Simulation summary

We ran LDA+U on hexagonal TiO2 (P6_3/mmc, #194) and found that its electron effective mass is 1.12 electron masses. Experimentally, TiO2 (anatase, I41/amd) has an electron mass of 1 m_e (single crystal).

We ran PET-OMat-S (machine-learned potential) on orthorhombic CaNiSi2 (Cmmm, #65) and found that its formation energy is -0.55 eV per atom.

We ran OFR2 on trigonal Co2NiAg3 (P3m1, #156) (-1% (0001) biaxial strain) and found that its density of states within about 0.2 eV of the Fermi level is 0.863 states/eV per atom, its spin polarisation near the Fermi level is -64.93 % and its largest spin moment on one atom is 1.848 μB.

When cubic TiRu3 (Pm-3m, #221) is calculated with GGA-PBEsol, the bulk modulus is 274 GPa.

We ran r2SCAN-L on P4Se2S3 (C2/c) (remark: doubtful: it includes the strain energy of another functional's geometry) and found that its formation energy is -0.03 eV per atom.

We ran optPBE-vdW on Na2ScTiSe4 (P2/m) and found that its volume is 22.6 Å³ per atom.

We ran rigid-ion Morse (force field) on cubic SnO2 (Fd-3m, #227) (uniaxially strained by -2.4% along [110]) and found that its volume is 15.0 Å³ per atom. Measurements on unstrained SnO2 (P42/mnm) find a volume of 11.92 Å³/atom (diffraction).

We ran r²SCAN on orthorhombic Zn2Ni12CuAg (Cmmm, #65) and found that its magnetic moment is 0.40 μB per atom.

We ran BEEF-vdW on orthorhombic AgAuIn4 (Amm2, #38) (remark: doubtful: it includes the strain energy of another functional's geometry) and found that its formation energy is -0.01 eV per atom.

We ran HSE on Cs2HfBr5I (I4mm) and found that its calculated smallest direct gap is 3.719 eV and its median energy of the optical transitions is 8.892 eV.

When trigonal Cd5ZnS5Te (P3m1, #156) is calculated with HSE, the calculated smallest direct gap is 0.710 eV and the hole mass (harmonic mean over directions) is 0.343 m_e.

We ran mBJ on orthorhombic LuHfNO2 (Imma, #74) and found that its calculated smallest direct gap is 2.268 eV.

When Rb2KNbO4 (I-42m) is calculated with PBE0, the calculated band gap is 5.42 eV.

When orthorhombic Hf2PdN (Cmcm, #63) (uniaxially strained by +2% along [100]) is calculated with r²SCAN, the volume is 15.1 Å³ per atom.

When orthorhombic CsNa2CdF5 (Immm, #71) is calculated with LDA, the volume is 15.5 Å³ per atom.

When triclinic BaSrAg2O8 (P1, #1) is calculated with HSE, the calculated smallest direct gap is 2.314 eV.